Task: estimate the M06-SX result for CdB₂PbO₆ (R3̄) ((101̄0) in-plane biaxial strain of +2.4%).
Answer: computed minimum direct band gap 3.680 eV

Q: What does HSE06+D3(BJ) give for Pt₂HfSe₆ (R3̄)?
A: The computed minimum direct band gap is 1.579 eV and the hole conductivity effective mass (directional harmonic mean) is 0.462 m₀.

Q: What does LDA give for CuNa₄KO₂Se (P4/mmm) (ε = +3% along [001], all other strain components zero)?
A: The computed minimum direct band gap is 1.737 eV.

Q: What does GW (G0W0 from r²SCAN) give for CaAsH (P2₁/m) (lattice fixed to that of SrAsH)?
A: The computed minimum direct band gap is 2.301 eV.

Task: estimate the PBEsol result for TaLiNa₂S₄ (P4̄2m) (ε = +2% along [100], all other strain components zero).
Answer: computed minimum direct band gap 3.265 eV

Task: estimate the rMS-RPBEl result for ZrS₂ (Pca2₁).
Answer: computed minimum direct band gap 1.462 eV

Q: What does HSE06 give for CaHOF (R3m) ((0001) in-plane biaxial strain of +0.8%)?
A: The computed minimum direct band gap is 6.691 eV, the total energy per atom referenced to zero strain is 0.731 meV per atom and the direction-averaged in-plane stress σ_ip (positive for tension) is 1.029 GPa.

Task: estimate the HSE06 result for KMgBN2 (I-4m2).
Answer: computed minimum direct band gap 2.442 eV

Q: What does EV93 give for Y2O2Te (I4/mmm) (+1.6% uniaxial strain along [100])?
A: The computed minimum direct band gap is 2.313 eV.

Task: estimate the WC result for TiSi₃C₄ (P4̄m2).
Answer: computed minimum direct band gap 1.266 eV

Q: What does LDA (VWN) give for Sr₂BaS₃ (P3̄m1)?
A: The computed minimum direct band gap is 2.477 eV.

Q: What does PBEsol give for tetragonal TiSrO₃ (+1% uniaxial deformation along [100])?
A: The computed minimum direct band gap is 1.921 eV.
Experimentally, unstrained TiSrO3 (perovskite, I4/mcm) has a band gap of 3.26 eV (single crystal, 3 K, optical absorption).

Task: estimate the DD-r²SCANH result for B₄P₂AsSb (Pmm2) (external pressure of 15 GPa).
Answer: computed minimum direct band gap 1.375 eV

Q: What does r²SCAN give for geikielite (TiMgO₃) (R3̄) (-4.5% uniaxial deformation along [0001])?
A: The computed minimum direct band gap is 4.049 eV.
Measurements on unstrained TiMgO3 (R-3) find a band gap of 3.7 eV (298 K).

Task: estimate the LDA result for SnCl₂ (C2/m) ((100) in-plane biaxial strain of +1.2%).
Answer: computed minimum direct band gap 1.958 eV
Experiment gives unstrained SnCl2 (Pnma) a band gap of 3.9 eV.

Q: What does AM05 give for InB₄NAs₄ (R3m)?
A: The computed minimum direct band gap is 0.206 eV.

Task: estimate the DD-r²SCANH result for dehydroxylated pyrophyllite (Al₂Si₄O₁₁) (P1̄) (ε = +1.5% along [010], all other strain components zero).
Answer: computed minimum direct band gap 8.789 eV

Task: estimate the HSE06 result for Cs2Pt3Se4 (Fmmm).
Answer: computed minimum direct band gap 2.469 eV

Q: What does r²SCAN0 give for SnGa₂CdAs₄ (I4̄2m)?
A: The computed minimum direct band gap is 1.343 eV.

Q: What does PBEsol0 give for B₂Ga₂Al₃P₇ (R3m) (lattice fixed to that of B₂Ga₂Al₃As₇)?
A: The computed minimum direct band gap is 2.196 eV.

Q: What does MS2 give for Mg3CdTeS3 (R3m) (+1% uniaxial strain along [11-20], other dimensions held)?
A: The computed minimum direct band gap is 1.986 eV.

Task: estimate the GW (G0W0 from r²SCAN) result for TiZr₂HfO₈ (P4̄2m) ((100)-plane biaxial strain: +1%, cell clamped out of plane).
Answer: computed minimum direct band gap 5.316 eV

Task: estimate the LDA result for Zn₃PbSe₃Te (P3m1) (lattice fixed to that of CdZn₃Se₃Te).
Answer: computed minimum direct band gap 0.642 eV

Task: estimate the HSE06+D3(BJ) result for HfSSe (P3m1).
Answer: computed minimum direct band gap 1.364 eV

Q: What does HISS give for Ge₅Si (Imm2)?
A: The computed minimum direct band gap is 1.700 eV.

Task: estimate the HSE06 result for Ge₂SiN₄ (R3m).
Answer: computed minimum direct band gap 3.301 eV

Q: What does GW (G0W0 from HSE06) give for B1 CdS ((001) in-plane biaxial strain of -1%)?
A: The computed minimum direct band gap is 2.965 eV.
In experiments on unstrained CdS (greenockite, P63mc), the band gap is 2.4 eV.

Task: estimate the GLLB-SC result for Sb₂SnSe₅ (P1) ((001) in-plane biaxial strain of -2.4%).
Answer: computed minimum direct band gap 2.429 eV

Q: What does WC give for Cs₂O (Fm3̄m)?
A: The computed minimum direct band gap is 1.802 eV.
Measurements on Cs2O (R-3m) find a smallest direct gap of 2.2 eV (powder, 4.2 K, optical absorption).

Task: estimate the HSE06 result for AlIn₆P₇ (R3m).
Answer: computed minimum direct band gap 1.608 eV

Q: What does PBEsol give for Bi₂Na₂O₂SSe (P4mm) (-0.75% uniaxial deformation along [001])?
A: The computed minimum direct band gap is 1.315 eV.

Q: What does HSEsol give for LiNO2 (Amm2)?
A: The computed minimum direct band gap is 2.759 eV.